DFT results

Experiment gives La3S4 (I-43d) a formation enthalpy of -401 kcal/mol, or -2.48 eV/atom (298 K). According to r²SCAN+D4, Th3P4-type La₃S₄ has a formation energy of -2.51 eV per atom.
Experimentally, Sr3(PO4)2 (R-3m) has a = 5.378, c = 19.754 Å (diffraction). At the vdW-DF3-opt2 level, α-strontium phosphate (R3̄m) shows a lattice constant a of 5.381 Å and a lattice constant c of 19.792 Å.
At the DFT-HSE06 level, strontium peroxide (I4/mmm) shows a theoretical least direct gap of 4.59 eV.
Measurements on GeS (Pnma) find a refractive index of 3.267 (at 589 nm). At the DFT-HSE06 level, orthorhombic germanium monosulfide (Pnma) (remark: of the electrons alone, at long wavelengths) shows a refractive index of 3.03 and a birefringence of 0.160.
In the lab, CeC2 (I4/mmm) shows an ordered moment of 1.74 μB (for Ce, 5 K, neutron powder diffraction). At the rev-vdW-DF2 level, tetragonal cerium dicarbide (I4/mmm) shows a spin moment of Ce of 0.00 μB.
As measured, BiI3 (R-3) has a volume of 42.23 Å³/atom (diffraction). At the MS2 level, rhombohedral bismuth triiodide shows a volume of 46.6 Å³ per atom.
When Li2In2SiSe6 (Cc) is measured, the volume is 25.07 Å³/atom (296 K, diffraction). According to DFT-r2SCAN, Li₂In₂SiSe₆ (Cc) has a volume of 25.9 Å³ per atom.
In the lab, Cr7C3 (Pnma) shows a formation enthalpy of -149.2 kJ/mol (298 K, adiabatic oxygen combustion calorimetry). According to SCAN, Cr7C3 (Pnma) has a formation energy of 0.09 eV per atom.
At the revPBE level, CaTa4O11 (P6322) shows an electronic permittivity of 5.14.
In experiments on Gd3Ga5O12 (Ia-3d), a = 12.384 Å (garnet, single crystal). At the optB88-vdW level, gadolinium gallium garnet (Ia3̄d) shows a lattice constant a of 12.471 Å.
Measurements on K (Im-3m) find a = 5.225 Å (bcc, low temperature, samples possibly strained). At the vdW-DF-cx level, K (Im-3m) shows a lattice constant a of 5.295 Å.
When Mg3Al2Si3O12 (Ia-3d) is measured, the formation enthalpy is -6286.5 kJ/mol (pyrope, 298 K, assessed for consistency with phase equilibria). According to DFT-HSE06, Mg₃Al₂Si₃O₁₂ (Ia3̄d) has a formation energy of -2.96 eV per atom.